Calculated properties

Crystal  Space group  Case  Theory  V/N [Å^3/atom]  observed
CsRb2PdF5  P4/mbm  -  r²SCAN+rVV10  19.6  -
NaMo2O4  P-1  -  r²SCAN+rVV10  11.8  -
cubic EuZrN2  Fd-3m  -  r2SCAN  13.9  -
CuMgGaO4  Imma  -  r2SCAN  10.0  -
monoclinic Na2Mg(N3)4  P2/m  -  r2SCAN  14.3  -
rhombohedral CsRbSn2O3  R-3m  -  r²SCAN+rVV10  24.2  -
tetragonal CuFeSeS  I-4m2  -  r2SCAN  20.3  -
monoclinic AuIrTeBr2  P21/m  -  r²SCAN+rVV10  27.8  -
hexagonal CsScI3  P63/mmc  -  r²SCAN+rVV10  39.3  -
tetragonal ordered AgIn0.5Ga0.5S2  I-4  -  HSE06  23.3  -
monoclinic MgB2O4  C2/c  -  r2SCAN  9.7  -
ZnBeGe2N4  Pmm2  -  r²SCANh  10.1  -
Cs2PbCrCl6  I4/mmm  -  r²SCAN+U+rVV10  30.2  -
LiMnO2  Cm  -  r2SCAN  9.3  LiMnO2 (Pmmn): volume = 9.23 Å³/atom (diffraction)
orthorhombic TmCoAl  Cmcm  -  r2SCAN  17.0  -
orthorhombic RbLiBeCl4  I222  -  PBE  28.2  -
CaBiO2Cl  P21/m  -  r²SCAN+rVV10  19.4  -
monoclinic Li3Mn2O5  C2/m  -  r²SCAN+U  8.6  -
Mg2Ni4GaSn  P4/mmm  -  r2SCAN  13.4  -
La3Ru2Rh4Ga9  Cmmm  -  r2SCAN  17.9  -
tetragonal RbVN2  I-42d  -  r2SCAN  17.1  -
orthorhombic Cs2Pt3S4  Fmmm  -  r²SCAN+rVV10  26.2  volume = 26.22 Å³/atom (diffraction)
triclinic Li3NiSbO5  P-1  -  r²SCAN+U  9.4  -
tetragonal Mn2Ni4InSn  P4/mmm  -  r2SCAN  13.7  -
ZrTiAg  I4mm  -  r2SCAN  19.1  -
Y2ScH6  I4/mmm  -  r2SCAN  10.8  -
tetragonal ScIn2Sn  I4/mmm  spin polarisation off  r2SCAN  23.0  -
orthorhombic KCu2NbSe4  Ama2  -  r2SCAN  26.2  volume = 25.42 Å³/atom (diffraction)
orthorhombic NpCoB4  Pbam  -  r2SCAN  9.6  -
monoclinic Y2FeSi2  C2/m  -  r2SCAN  19.5  -
hexagonal BaCuP  P63/mmc  -  r2SCAN  23.3  -
orthorhombic La3RhAu4Zn  Amm2  spin polarisation off  r2SCAN  23.8  -